First-principles data

Compound	Space group	Case	Method	Remark	Result	experiment
ScRh3Tl2	P-3m1	-	r²SCAN	-	net magnetic moment μ 0.00 μ_B/atom	-
TbIn4Te5	P3m1	-	r²SCAN+rVV10	-	formation enthalpy -0.61 eV/atom	-
Sr2FeH6	Fm-3m	-	GGA-PBE	-	average volume per atom 11.4 Å3/atom	-
SrLaTiMoO6	P21	-	r²SCAN	-	formation enthalpy -3.14 eV/atom	-
FeVMoO7	P-1	-	GGA-PBE	-	highest magnetic moment on any atom 3.70 Bohr magnetons; μ_0M 0.00 T; ferromagnetic stabilization energy relative to the lowest competing magnetic order -34 meV per magnetic atom	ordered moment = 4 μB (for Fe, at 4 K, by neutron diffraction)
PuNi3-type YNi3	-	-	GGA-PBE	-	density ρ 7.58 g/cm³; energy relative to the most stable decomposition products -5 meV atom⁻¹; cohesive energy (E_coh) 5.02 eV/atom; Fermi-level density of states 1.18 per eV per atom	-
Sr2HfZrO6	Fm-3m	-	r²SCAN	-	calculated minimum direct energy gap 4.11 eV	-
WRuB2	Imm2	-	r²SCAN	-	average volume per atom 10.7 Å3/atom	-
cubic Rb3Bi	-	-	r²SCAN	-	density ρ 4.24 g/cm³; energy relative to the most stable decomposition products 13 meV atom⁻¹; cohesive energy (E_coh) 1.59 eV/atom	density = 4.27 g/cm³ (cubic, X-ray density)
MnCu2Zn	P4/mmm	-	r²SCAN	-	formation enthalpy -0.07 eV/atom	-
CaAu4Bi	F-43m	-	r²SCAN	-	net magnetic moment μ 0.00 μ_B/atom	-
Ca2MnTaO6	P21/m	-	r²SCAN	-	average volume per atom 11.8 Å3/atom	-
Ba2Pb(OH)6	R-3	-	HSE	-	calculated band gap 3.98 eV	-
Ba2SnTeS2	Cm	-	r²SCAN+rVV10	-	net magnetic moment μ 0.00 μ_B/atom	-
MgNi2C	P4/mmm	-	r²SCAN	-	highest magnetic moment on any atom 0.29 Bohr magnetons; μ_0M 0.15 T; abs((N_↑ − N_↓)/(N_↑ + N_↓)) at E_F 20 %; ferromagnetic stabilization energy relative to the lowest competing magnetic order 5 meV per magnetic atom	-
GaSn2Cl5	I4/mcm	-	r²SCAN+rVV10	-	average volume per atom 25.9 Å3/atom	-
GdMg5Pt2	Immm	-	r²SCAN	-	net magnetic moment μ 0.00 μ_B/atom	-
Sr6Ni3N	P-3m1	-	r²SCAN	-	formation enthalpy -0.20 eV/atom	-
Ti9Rh7	Pm-3m	-	GGA-PBE	-	average volume per atom 15.1 Å3/atom	-
Tl2CdO2	P-3m1	-	r²SCAN+rVV10	-	average volume per atom 18.4 Å3/atom	-
BaMn2Bi2	I4/mmm	-	r²SCAN+rVV10	-	net magnetic moment μ 0.00 μ_B/atom	-
SrLa3ZnNiO8	P4mm	-	r²SCAN+U	the magnetic order is undecided	highest magnetic moment on any atom 1.33 Bohr magnetons; μ_0M 0.09 T; abs((N_↑ − N_↓)/(N_↑ + N_↓)) at E_F 62 %; ferromagnetic stabilization energy relative to the lowest competing magnetic order 0.0 meV per magnetic atom	-
Li4ZnIrO6	C2	-	r²SCAN	-	formation enthalpy -1.66 eV/atom	-
PdSnF8	C2/m	-	r²SCAN	-	calculated minimum direct energy gap 1.19 eV	-
LiMnCoGe	F-43m	-	r²SCAN	-	average volume per atom 11.9 Å3/atom	-
Li2(N3)Cl	P21/m	-	GGA-PBE	-	density ρ 1.39 g/cm³; energy relative to the most stable decomposition products 21 meV atom⁻¹; cohesive energy (E_coh) 4.11 eV/atom	-
Cs2Pt3S4	Fmmm	-	r²SCAN	-	formation enthalpy -0.90 eV/atom	-
orthorhombic potassium calcium trifluoride	Pnma	-	r²SCAN	-	average volume per atom 16.5 Å3/atom	-
NaVWO6	P3	compare: mixture	RPBE	-	RPBE equilibrium volume 13.97 Å3/atom; E_form (GGA-RPBE) -2.089 eV/atom	-
B-ditantalum pentoxide	-	-	r²SCAN	-	density ρ 8.75 g/cm³; energy relative to the most stable decomposition products -111 meV atom⁻¹; cohesive energy (E_coh) 7.35 eV/atom	Ta2O5 (phase not stated): density = 8.24 g/cm³, cohesive energy = 7.16 eV per atom (atomization enthalpy at 298 K, from measured heats, thermochemical cycle)
ReCoB	Pnma	-	r²SCAN	-	density ρ 14.48 g/cm³; energy relative to the most stable decomposition products 27 meV atom⁻¹; cohesive energy (E_coh) 6.37 eV/atom; Fermi-level density of states 0.62 per eV per atom	-
Ca2MgN2	I4/mmm	-	r²SCAN	-	density ρ 2.60 g/cm³; cohesive energy (E_coh) 3.89 eV/atom; Fermi-level density of states 0.013 per eV per atom	-